Simulation summary

hybrid DFT (HSE06) gives Bi2CoAlO6 (Pmm2) (remark: not the ground state) a largest local spin magnetic moment μ_spin of 3.058 Bohr magnetons.
DFT-PBEsol predicts that a two-dimensional (2D) nanosheet of MoSeTe (remark: doubtful) has an electron affinity (EA) of 4.14 eV.
vdW-DF-C09 predicts that La2ScInO6 (P21/c) (+2.4% (001) biaxial strain) has a harmonic mean of the directional hole effective masses of 1.323 m₀.
DFT-PBEsol predicts that Ru3Co3Ni (R3m) (uniaxial [0001] strain of +1.5%) has an a-axis lattice constant of 2.577 Å, a lattice parameter c of 43.70 Å, a crystallographic density D_x of 10.68 g/cm3, an avg. NN distance r_NN of 2.510 Å, a minimum distance from Co to its nearest neighbors of 2.446 Å and a first-shell Co bond distance (max.) of 2.600 Å.
SevenNet-0 (machine-learned potential) gives SnPdS2 (Imma) a lowest optical phonon frequency at Γ (imaginary shown as negative) of 36.76 cm^-1.
MACE-MPA-0 (machine-learned potential) predicts that Mg2CdZnO4 (P4/mmm) (-1.5% (100) biaxial strain, out-of-plane dimension fixed) (remark: without LO-TO splitting) has a highest optical phonon frequency at Γ of 576 cm^-1.
DFT-PBEsol gives ZrTiMo2Si4 (Pmm2) a DOS within ~0.2 eV of E_F of 0.508 states/eV per atom.
PBE+D3(BJ) predicts that LiMgAs (Pnma) (remark: doubtful; without LO-TO splitting) has a highest optical phonon frequency at Γ of 430 cm^-1.
DFT (LDA) gives Co6ZnGeC2 (P4/mmm) (-0.8% (001) biaxial strain) a cell volume per atom of 9.6 Å3/atom.
DFT (r2SCAN) predicts that strontium bismuth tantalum oxide (I4/mmm) (-3% (001) biaxial strain) has a strain along the (001) plane normal of 3.273 %.
In the lab, HfSiO4 (I41/amd) shows a volume of 10.73 Å³/atom (diffraction). DFT-PBE gives HfSiO4 (I41md) a cell volume per atom of 10.5 Å3/atom.
HSE06@PBE gives caesium azide (P4/mmm) a calculated electronic band gap of 4.93 eV.
Experimentally, unstrained CuInS2 (I-42d) has a volume of 21.20 Å³/atom (diffraction). PET-MAD-S 1.6 (machine-learned potential) predicts that roquesite (copper indium disulfide) (-1% (001) biaxial strain) has a cell volume per atom of 21.1 Å3/atom.
DFT-PBEsol predicts that IrAl (Pm-3m) (at the lattice parameters of NiAl) (remark: without LO-TO splitting) has a highest optical phonon frequency at Γ of 386 cm^-1.
DFT-PBEsol predicts that ZrTiSi2 (Pmmn) has a DOS within ~0.2 eV of E_F of 0.406 states/eV per atom.
When NaTaO3 (Pnma) at ambient pressure is measured, the static permittivity is 113.8 (polycrystal, microwave measurement at 3.52 GHz). DFT-PBEsol gives orthorhombic sodium metatantalate (Pnma) (pressurized to 6 GPa) a static relative permittivity of 83.0.
Experiment gives Si3N4 (c (cubic), Fd-3m) a band gap of 4.8 eV. HSE06@PBE predicts that willemite-II trisilicon tetranitride has a calculated electronic band gap of 5.56 eV.
RPBE predicts that Be3AlPBi2 (P-6m2) (pressurized to 2 GPa) has a calculated electronic band gap of 0.00 eV.
DFT-PBEsol gives ScLiSTe (Pmm2) a cell volume per atom of 21.7 Å3/atom.
DFT-PBEsol predicts that a two-dimensional (2D) nanosheet of molybdenum(IV) selenide has an IP of 5.36 eV.
Measurements on unstrained WMoSe4 (alloy, P63/mmc) find a smallest direct gap of 1.56 eV (optical absorption at room temperature). PBE0@PBE gives WMoSe4 (P-6m2) (+1.6% (0001) biaxial strain) a calculated minimum direct band gap of 2.466 eV.
DFT-PBE predicts that HfO2 (P42/nmc) (-3% biaxial strain in the (110) plane, other dimensions held) has a strain energy per atom of 31.59 meV per atom and an average of the two in-plane principal stresses (tension taken as positive) of -15.91 GPa.
DFT-PBEsol predicts that Ta2Nb5C7 (C2/m) (ordered, space group C2/m, 33% unlike pairs) has a DOS within ~0.4 eV of E_F of 0.348 states/eV per atom.
DFT-PBEsol gives YScGa2N4 (R-3m) (at the lattice parameters of YScIn2N4) an avg. NN distance r_NN of 2.311 Å and an average Ga-site bond length (6 nearest neighbors) of 2.293 Å.